DFT results

We ran HSE06 on a 2D form of Pt₃S₃Te₂Se (in-plane strain: +1%, biaxial) and found that its theoretical smallest valence-to-conduction band gap at the same k-point is 1.916 eV. We ran PBEsol on rhombohedral Sb (R-3m) (-1.2% biaxial strain in the (0001) plane) (remark: doubtful: the k-mesh, or the interpolation on it, may be too coarse) and found that its D(E) averaged from about 0.2 eV below to about 0.2 eV above EF is 0.122 states/eV per atom. We ran PBEsol on MgCd₂Se₃ (Cmc2₁) (with the lattice vectors of MgCd₂S₃) and found that its direction-averaged optical dielectric constant is 6.252 and its polarization-averaged long-wavelength refractive index is 2.501. We ran PET-MAD-S 1.6 (machine-learned potential) on Tl3GeF7 (P4/mbm) (+1.6% biaxial strain in the (001) plane, other dimensions held) and found that its strain energy per atom is 1.801 meV/atom and its mean in-plane stress (negative in compression) is 1.013 GPa. When BaSrTiSnO6 (Pmmm) is calculated with PBEsol, the E_form is -2.77 eV/atom. We ran PW91 on YGaN₂ (R3̄m) and found that its theoretical smallest valence-to-conduction band gap at the same k-point is 1.959 eV. We ran PBEsol on Hf₂AuAl₃ (R3̄m) (under biaxial strain of +2.4% in the (112̄0) plane) and found that its D(E) averaged from about 0.2 eV below to about 0.2 eV above EF is 0.688 states/eV per atom. When Ni₂Pd₂Si₃Ge (Pm) (with the lattice vectors of Pt₂Pd₂Si₃Ge) is calculated with LDA, the D(E) averaged from about 0.2 eV below to about 0.2 eV above EF is 0.349 states/eV per atom. We ran PBEsol on Hg₂SSe (P3m1) and found that its Voigt–Reuss–Hill shear modulus is 14.62 GPa, its Hill Young's modulus EH is 40.26 GPa, its elastic constant C11 is 75.20 GPa, its elastic constant C12 is 47.91 GPa, its elastic constant C13 is 39.69 GPa and its elastic constant C33 is 87.76 GPa. We ran PBEsol on SnPb2Ge3 (I-4m2) and found that its volume per atom is 30.6 Å3/atom. We ran SCAN on GaBP₂ (P3m1) (under biaxial strain of +2% in the (0001) plane) and found that its volume per atom is 16.5 Å3/atom. We ran LDA on Ge₂SnSe₂Te (I4/mmm) and found that its E_form is -0.16 eV/atom. When AuCu₃Sn₄ (C2/m) (shear strain of +1.5% between the [010] and [100] directions) is calculated with PW91, the D(E) averaged from about 0.2 eV below to about 0.2 eV above EF is 0.335 states/eV per atom, the strain energy per atom is 0.558 meV/atom and the shearing stress is 0.616 GPa. When BaCu₂SnSe₄ (Ama2) (under biaxial strain of -3% in the (001) plane, other dimensions fixed) is calculated with MACE-MPA-0 (machine-learned potential), the strain energy per atom is 13.21 meV/atom and the mean in-plane stress (negative in compression) is -2.809 GPa. We ran r2SCAN on Sn2Ge3Pb7 (P3m1) and found that its density is 7.424 g/cm^3, its ⟨dNN⟩ is 2.797 Å, its cell parameter a is 4.588 Å, its c lattice constant is 23.39 Å and its ⟨d⟩ from the Pb site to its 4 NNs is 2.907 Å. We ran PBE on Ca₆PBiCl₆ (P4/mmm) and found that its density is 2.830 g/cm^3, its ⟨dNN⟩ is 2.869 Å, its cell parameter a is 5.889 Å, its c lattice constant is 11.72 Å and its ⟨d⟩ from the Bi site to its 6 NNs is 2.996 Å. We ran PET-OMat-S (machine-learned potential) on Ni₃Cu₃Sn₂ (Pmm2) and found that its volume per atom is 13.6 Å3/atom. We ran rigid-ion Morse (force field) on ScAlO₃ (R32) (uniaxial strain ∥ [0001]: -2.4%) and found that its volume per atom is 10.0 Å3/atom. When unstrained ScAlO3 (Pnma) is measured, the volume is 9.30 Å³/atom (diffraction). When YAl₃N₄ (Cmmm) (under biaxial strain of -1.5% in the (001) plane) is calculated with PBE0@PBE, the theoretical smallest valence-to-conduction band gap at the same k-point is 3.560 eV. We ran MACE-MPA-0 (machine-learned potential) on Mn4N (P-43m) and found that its E_form is 0.12 eV/atom. As measured, Mn4N (Pm-3m) has a formation enthalpy of -128.7 kJ/mol, or -0.2668 eV/atom (298 K). We ran MACE-MPA-0 (machine-learned potential) on AlCu (P6̄m2) and found that its volume per atom is 13.5 Å3/atom. When AlCu (C2/m) is measured, the volume is 14.03 Å³/atom (diffraction). We ran HSE06 on Hg₂ZnCd₃SSe₅ (P3m1) and found that its theoretical smallest valence-to-conduction band gap at the same k-point is 0.644 eV. We ran PET-OMAD-S (machine-learned potential) on Ge₅Si₃ (P3m1) (uniaxial strain ∥ [112̄0]: -1%) and found that its strain energy per atom is 0.837 meV/atom and its uniaxial tensile stress (negative in compression) is -1.223 GPa. We ran PBEsol on HfSiC₂ (P3m1) and found that its frequency of the lowest Γ-point optical mode (negative values denote imaginary frequencies) is 160.9 cm⁻¹.